PBEsol predicts that CaCo2Ge2 (I4/mmm, #139) has a lattice constant a of 3.912 Å, a lattice constant c of 10.21 Å, a density of 6.441 g/cm³ and a mean distance to the nearest neighbour of 2.458 Å. In the lab, it shows a = 4, c = 10.33 Å.
HSE06 gives YMoPb (P4/nmm) (on the lattice of YMoGe) a calculated band gap of 0.00 eV.